When SrSe3 (Pc) is calculated with r2SCAN+D3(BJ)-ATM (remark: doubtful: it includes the strain energy of another functional's geometry), the ΔHf is -1.16 eV atom⁻¹. When SrLa2TiO6 (C2/m) is calculated with vdW-DF2, the calculated Eg^dir is 3.289 eV. When YCuP (P-6m2) is calculated with HISS, the density of states N(E) averaged over approximately EF ± 0.2 eV is 0.350 states/eV per atom, the mean Fermi velocity ⟨vF⟩ is 5.620 10⁵ m/s, the isotropic shear modulus μ (Hill approximation) is 81.43 GPa, the E_Hill is 198.1 GPa, the C11 is 249.6 GPa and the C12 is 87.19 GPa. When Zr2AgAuZn2 (Amm2) is calculated with SevenNet-0 (machine-learned potential), the mean atomic volume is 18.4 A^3/atom. When Mo3Ru (Immm) (on the lattice of Nb3Ru) is calculated with MS0, the density of states N(E) averaged over approximately EF ± 0.2 eV is 0.962 states/eV per atom and the mean Fermi velocity ⟨vF⟩ is 4.093 10⁵ m/s. We ran MACE-MPA-0 (machine-learned potential) on SrPbP (P4/nmm) and found that its ΔHf is -0.68 eV atom⁻¹. Measurements on unstrained ZrS2 (C6, P-3m1) find a band gap of 1.68 eV (indirect). We ran PBE0 on ZrS2 (R-3m) (+2% biaxial strain in the (0001) plane, other dimensions held) and found that its calculated band gap Eg is 2.42 eV. We ran DFT (PBEsol) on Pt3Pb (Pm-3m) (on the lattice of Pt3Al) and found that its density of states N(E) averaged over approximately EF ± 0.2 eV is 0.256 states/eV per atom and its mean Fermi velocity ⟨vF⟩ is 3.599 10⁵ m/s. We ran WC on TaNb2Bi3 (I41md) (remark: doubtful: it includes the strain energy of another functional's geometry) and found that its ΔHf is 0.33 eV atom⁻¹. When ZnGa2O4 (Fd-3m) is measured, the thermal conductivity is 22.1 W/(m K) (single crystal, 295 K, laser flash diffusivity). We ran PET-OMat-S (machine-learned potential) on ZnGa2O4 (Imma) and found that its lowest optical-branch frequency at the BZ center (negative for an imaginary mode) is 95.69 cm^-1, its κl,avg (300 K) is 14.03 W/m-K and its average κL at room temperature (isotopically pure) is 14.27 W/m-K. We ran vdW-DF3-opt1 on Cu3VS3Se (R3m) and found that its average electron effective mass is 1.61 m_e. When ordered Na0.5Li0.5BeSb (P-3m1) is calculated with PET-OMAD-S (machine-learned potential), the mean atomic volume is 19.4 A^3/atom. We ran PET-OMat-S (machine-learned potential) on Zr3NbGa2C2 (P3m1) and found that its lowest optical-branch frequency at the BZ center (negative for an imaginary mode) is 67.65 cm^-1. We ran r2SCAN meta-GGA on B2PSb (R3m) (+1% uniaxial strain along [0001]) (remark: without LO-TO splitting) and found that its highest phonon wavenumber at q = 0 (without LO–TO splitting) is 771 cm^-1. We ran BEEF-vdW on VSe2 (P63/mmc) (on the lattice of VS2) and found that its lowest optical-branch frequency at the BZ center (negative for an imaginary mode) is 21.82 cm^-1. When Cu2ZnSnSeTe3 (Cm) (+2% biaxial strain in the (001) plane) is calculated with PET-OMat-S (machine-learned potential), the lowest optical-branch frequency at the BZ center (negative for an imaginary mode) is 49.99 cm^-1. When BaAgO4 (P-1) is calculated with DFT-LDA, the mean atomic volume is 14.8 A^3/atom. When Ga2BP3 (P3m1) is calculated with r2SCAN meta-GGA, the lowest optical-branch frequency at the BZ center (negative for an imaginary mode) is 80.46 cm^-1, the κl,avg (300 K) is 30.23 W/m-K, the 300 K lattice thermal conductivity (LTC) transverse to the c axis is 29.31 W/m-K, the c-axis phonon thermal conductivity κph at room temperature is 32.09 W/m-K and the average κL at room temperature (isotopically pure) is 31.81 W/m-K. When Ru3CuAl2 (P3m1) (on the lattice of Ag3CuAl2) is calculated with r2SCAN+SOC, the density of states N(E) averaged over approximately EF ± 0.2 eV is 0.907 states/eV per atom. When TiIrGe (P-6m2) (-0.75% uniaxial strain along [0001]) is calculated with rVV10, the density of states N(E) averaged over approximately EF ± 0.2 eV is 0.658 states/eV per atom and the mean Fermi velocity ⟨vF⟩ is 4.304 10⁵ m/s. When SrCuSi (P63/mmc) is calculated with PET-MAD-S 1.6 (machine-learned potential), the mean atomic volume is 22.7 A^3/atom. When Hf3ScTi4P4 (I4mm) is calculated with HSE06 hybrid DFT, the calculated band gap Eg is 0.00 eV. We ran r2SCAN+rVV10 on SrNi2Si (R-3m) and found that its mean atomic volume is 18.1 A^3/atom. We ran r2SCAN meta-GGA on Cd4Zn2Se5Te (P3m1) and found that its calculated band gap Eg is 0.34 eV.